MoCuAl4 (I4/mmm, no. 139) by OFR2 → average volume per atom 17 Å³ per atom
MgGdPtGe2 (I-4m2, no. 119) by MS-PBEl → average volume per atom 19 Å³ per atom
potassium aurate (KAuO2) (Cmcm, no. 63) by optB88-vdW → average volume per atom 19 Å³ per atom [lab value: KAuO2 (Pmmm): volume = 15.75 Å³/atom (diffraction)]
cobalt disulfide (CoS2) (Pnnm, no. 58) by DFT-PBEsol → average volume per atom 14 Å³ per atom [lab value: CoS2 (Pa-3): volume = 14.16 Å³/atom (295 K, diffraction)]
Sr2SnO3Se (Ama2) by r2SCAN+rVV10 → average volume per atom 20 Å³ per atom
Pb4STe3 (C2/m, no. 12) by DFT-PBEsol → average volume per atom 31 Å³ per atom
scandium nitride (ScN) (P42/mnm, no. 136) by HISS → average volume per atom 15 Å³ per atom [lab value: ScN (Fm-3m): volume = 11.39 Å³/atom (diffraction)]
Fr4SeS5 (Cm, no. 8) by DFT-PBEsol → average volume per atom 35 Å³ per atom
Sc2GeS4 (R-3m) by BEEF-vdW → average volume per atom 25 Å³ per atom
CuAgIn2S2Se2 (P1, no. 1) by MACE-MPA-0 (machine-learned potential) → average volume per atom 25 Å³ per atom
TaRuNiAl (P4mm) by MACE-MPA-0 (machine-learned potential) (remark: doubtful: it relaxed to a cell whose proportions differ from the given one's by over 8%) → average volume per atom 14 Å³ per atom
Sr3CaBr8 (I4/mmm, no. 139), +1.5% uniaxial strain along [001] by r2SCAN+rVV10 → average volume per atom 33 Å³ per atom
CdHgSeTe (R3m, no. 160), +3% biaxial strain in the (0001) plane by DFT-PBEsol → average volume per atom 32 Å³ per atom
Ga2PSb (R3m, no. 160), +2.4% uniaxial strain along [0001] by BEEF-vdW → average volume per atom 26 Å³ per atom
BaSr3Zn4In4 (Pm) by PET-OMat-S (machine-learned potential) → average volume per atom 28 Å³ per atom
trigonal barium disilicide (P-3m1, no. 164) by PET-OMAD-S (machine-learned potential) → average volume per atom 25 Å³ per atom [lab value: volume = 25.20 Å³/atom (diffraction)]
V6CoSe2 (P-62m, no. 189) by AM05 → average volume per atom 13 Å³ per atom
La4Au2Zn3Ag3 (Fmm2) by DFT (r2SCAN) → average volume per atom 24 Å³ per atom
beta-tin germanium (I41/amd, no. 141) by HISS → average volume per atom 18 Å³ per atom [lab value: Ge (Fd-3m): volume = 22.63 Å³/atom (298 K, diffraction)]
Zr4SnC2Sb (P-6m2, no. 187) by DFT (r2SCAN) → average volume per atom 18 Å³ per atom
TaCr2N (Cmmm, no. 65) by r2SCAN+rVV10 → average volume per atom 11 Å³ per atom
ZnMoSe4 (P2/c, no. 13) by PET-MAD-S 1.6 (machine-learned potential) → average volume per atom 22 Å³ per atom
TlCdInBr6 (P312) by optB88-vdW → average volume per atom 34 Å³ per atom
Ba2MgS2Cl2 (I4/mmm, no. 139) by r2SCAN+D3(BJ) → average volume per atom 27 Å³ per atom
Pt2CuAl (Cmmm, no. 65) by optPBE-vdW → average volume per atom 14 Å³ per atom
Y3Sb2Te (P-3m1, no. 164) by r2SCAN+SOC → average volume per atom 30 Å³ per atom
Na2YAgI6 (R3, no. 146) by DFT (r2SCAN) → average volume per atom 39 Å³ per atom
B2 PdIn, +0.8% uniaxial strain along [110] by SevenNet-l3i5 (machine-learned potential) → average volume per atom 18 Å³ per atom
silver(III) oxide (Ag2O3) (Fdd2, no. 43), +1.5% uniaxial strain along [001] by hybrid DFT (HSE06) → average volume per atom 13 Å³ per atom [lab value: unstrained Ag2O3 (Fdd2): volume = 12.36 Å³/atom (diffraction)]
MgZnTe2 (I-42d, no. 122), -1% biaxial strain in the (110) plane by DFT (r2SCAN) → average volume per atom 31 Å³ per atom
A15 V3Ir (Pm-3n) by DFT (LDA) → average volume per atom 13 Å³ per atom [lab value: volume = 13.70 Å³/atom (diffraction)]
Sn2Sb2Te3Se2 (Cm, no. 8) by DFT-PBEsol → average volume per atom 30 Å³ per atom